DFT results

In experiments on C (graphene, P63/mmc), the work function is 4.39 eV (monolayer, threshold X-PEEM). With rVV10, we obtain for a two-dimensional structure of carbon (C) [R-3m] (2 layers) (remark: doubtful) a work function Φ of 4.31 eV. With GGA-PBE, we obtain for a two-dimensional structure of TiSnPtSe6 [Cm] (3 layers) an IP of 5.37 eV. With CHGNet 0.3.0 (machine-learned potential), we obtain for rutile vanadium dioxide(100) [P4_2/mnm] (6.8 Å film) a surface energy γ of 0.51 J/m^2. Calculations on ordered W0.5Mo0.5Ge0.5Si1.5 [Amm2] with WC yield an average DOS within approximately ±0.2 eV of the Fermi level of 0.101 states/eV per atom. Calculations on ordered HgSe0.5Te0.5(11-20) [R3m] (4.5 Å film) with GGA-PBEsol yield an IP of 5.17 eV. With optB86b-vdW, we obtain for α-LiBi(110) (11.8 Å film) an average DOS within approximately ±0.2 eV of the Fermi level of 0.400 states/eV per atom. Calculations on Ga3AlN2P2 [Cm] with PET-MAD-S 1.6+D3(BJ) (machine-learned potential) yield a ΔEf of -0.52 eV per atom. In experiments on Zr (α (hcp), P63/mmc), the mean surface energy is 1.9 J/m². With EAM (force field), we obtain for alpha-zirconium(11-20) [P6_3/mmc] (11.1 Å film) a surface energy γ of 1.52 J/m^2. With GGA-PBEsol, we obtain for CaAl2Si2 [P-3m1] (under +1% of biaxial strain in the (0001) plane) an average DOS within approximately ±0.4 eV of the Fermi level of 0.155 states/eV per atom. Calculations on a two-dimensional structure of ordered Sb2Se1.5S1.5 [Pmn2_1] (1 layer) with PBE+D3(BJ) (remark: doubtful) yield an electron affinity (EA) of 4.32 eV. With MS2, we obtain for BaCuTeF(100) [P4/nmm] (8.6 Å film) an IP of 3.19 eV. Calculations on a Cu-on-Ni substitution in rock-salt nickel oxide (12.5% Cu) with GGA-PBE (remark: not the ground state; doubtful) yield an average DOS within approximately ±0.4 eV of the Fermi level of 0.541 states/eV per atom, a spin polarisation near the Fermi level of 4.58 % and a largest local magnetic moment (spin contribution) of 1.481 Bohr magnetons.